First-principles data

With PW91, we obtain for cubic CaZrO3 (Pm-3m) a computed minimum vertical band gap of 3.651 eV.

With PBEsol+D3(BJ), we obtain for LiOH (P4/nmm) a computed minimum vertical band gap of 4.256 eV.

With DFT-PBE, we obtain for TiO<sub>2</sub>-II a computed minimum vertical band gap of 2.777 eV. In the lab, TiO2 (anatase, I41/amd) shows a smallest direct gap of 3.5 eV.

With HSEsol, we obtain for BaAgAs (P6<sub>3</sub>/mmc) ((10-10) biaxial strain, ε = +1.5%) a computed minimum vertical band gap of 0.415 eV.

With PBEsol+D3(BJ), we obtain for demicheleite-(I) (BiSI) (Pnma) (+3% [010] uniaxial strain, lateral dimensions fixed) a computed minimum vertical band gap of 1.638 eV. Experiment gives unstrained BiSI (Pnma) a smallest direct gap of 1.63 eV (room-temperature photoluminescence peak).

With GW (G0W0@PBE), we obtain for Cs<sub>2</sub>Se<sub>3</sub> (Cmc2<sub>1</sub>) a computed minimum vertical band gap of 1.848 eV.

With GW (G0W0@PBE), we obtain for wurtzite SiGe (P63mc) a computed minimum vertical band gap of 0.976 eV.

With PBE0, we obtain for Hf<sub>3</sub>GeO<sub>8</sub> (P-43m) a computed minimum vertical band gap of 6.830 eV.